Calculated properties

* cubic ordered In0.875Al0.125P (No. 216): PET-MAD-S 1.6+D3(BJ) (machine-learned potential) min. optical phonon freq. at Γ (imag. as negative) 51.85 cm-1, average lattice thermal conductivity at room temperature 31.62 W/(m·K), isotopically pure lattice thermal conductivity κ_pure at room temperature, averaged over x, y and z 31.82 W/(m·K)
* trigonal Br6PbRbSb (No. 149): vdW-DF3-opt1 formation energy per atom -1.22 eV atom⁻¹
* rhombohedral AsBIn3Sb3 (No. 160): PBEsol min. optical phonon freq. at Γ (imag. as negative) 29.11 cm-1
* orthorhombic CoGdSi3 (No. 42): MACE-MPA-0 (machine-learned potential) volume per atom 16.0 Å^3/atom
* monoclinic InPbTe (No. 12): r²SCAN+rVV10 volume per atom 37.6 Å^3/atom
* TiAlH6 (R-3): PBEsol (remark: without LO-TO splitting) maximum zone-center phonon frequency (no LO-TO splitting) 1792 cm-1
* monoclinic HfPtRuSb2Ti (No. 9), +1.6% [010] uniaxial strain: r2SCAN a 8.788 Å, b 8.963 Å, unit-cell parameter c 7.577 Å, density 10.44 g cm⁻³, average nearest-neighbor distance 2.657 Å, minimum first-shell distance around Ti 2.623 Å
* tetragonal ordered AlP0.5Sb0.5 (No. 115), (110) plane strained biaxially by +2%, remaining dimensions unchanged: HSE06 calculated minimum vertical band gap 1.209 eV
* tetragonal BO4V (No. 141): PBEsol+U average electron effective mass 2.47 m₀
* orthorhombic O4WY (No. 65): PBEsol volume per atom 12.8 Å^3/atom
* orthorhombic C3Ge3Si2 (No. 25): PBEsol volume per atom 13.9 Å^3/atom
* rhombohedral Ge3S2Se3Sn2 (No. 160), under an applied pressure of 2 GPa: B1WC (remark: doubtful) calculated band gap 0.53 eV
* rhombohedral CaCd2Te4Zn (No. 160): AM05 average electron effective mass 0.11 m₀
* zinc-blende beryllium selenide (No. 216), biaxially strained by -1.2% in the (111) plane: GFN1-xTB (tight binding) strain energy 3.556 meV per atom, mean biaxial stress (tension positive) -2.867 GPa
* ZrS2 (P63mc), -3% biaxial strain in the (0001) plane: BEEF-vdW strain energy 21.43 meV per atom, mean biaxial stress (tension positive) -4.744 GPa
* trigonal B2BrCa4ClO6 (No. 156): PBEsol formation energy per atom -2.81 eV atom⁻¹
* tetragonal CuPt4 (No. 87), biaxially strained by +1.6% in the (001) plane: r²SCAN+SOC density of states N(E) averaged over approximately EF ± 0.2 eV 1.030 states/eV per atom, strain energy 4.018 meV per atom, mean biaxial stress (tension positive) 2.818 GPa
* BeMg3Se2Te2 (Pmm2): HSE06 calculated minimum vertical band gap 2.876 eV
* W3MoSe4Te4 (Pmm2): rVV10 K0 44 GPa
* monoclinic AlInO8V2 (No. 12): LDA (remark: doubtful) average electron effective mass 4.80 m₀
* rhombohedral CaCl6GeNa2 (No. 146), under an applied pressure of 2 GPa: r2SCAN static dielectric constant κ 11.2
* tetragonal ordered Sc0.8Ga0.2N (No. 87): r²SCAN+rVV10 hole effective mass (harmonic mean over directions) 0.405 m₀
* CaGa2O4 (P21): r²SCAN+D4 ⟨ε∞⟩ 3.215, long-wavelength refractive index n∞ averaged over polarisation directions 1.793 [measured: CaGa2O4 (phase not stated): refractive index 1.751 (at 589 nm, least principal value)]
* orthorhombic Al5Cu2GaLa2 (No. 38): r2SCAN volume per atom 19.4 Å^3/atom
* orthorhombic Ca2PbSb2 (No. 71): PBEsol elastic Debye temperature θD 212.3 K
* orthorhombic BaPb2Te3 (No. 71): WC calculated band gap 1.25 eV
* rhombohedral LuTe2Tl (No. 166): PET-OMAD-S (machine-learned potential) (remark: without LO-TO splitting) maximum zone-center phonon frequency (no LO-TO splitting) 125 cm-1
* monoclinic FO3SeY (No. 11), -1.5% [100] uniaxial strain: PBEsol min. optical phonon freq. at Γ (imag. as negative) 50.20 cm-1, ⟨ε∞⟩ 3.041, long-wavelength refractive index n∞ averaged over polarisation directions 1.744
* Pb4AsI5 (C2/m): rev-vdW-DF2 average electron effective mass 0.18 m₀
* SrSnF6 (R-3): PBEsol average electron effective mass 0.59 m₀
* B2 ScZn: MACE-MPA-0 (machine-learned potential) volume per atom 18.7 Å^3/atom [measured: volume 18.80 Å³/atom (diffraction)]
* monoclinic I4InKRb2 (No. 10): PBEsol calculated band gap 2.77 eV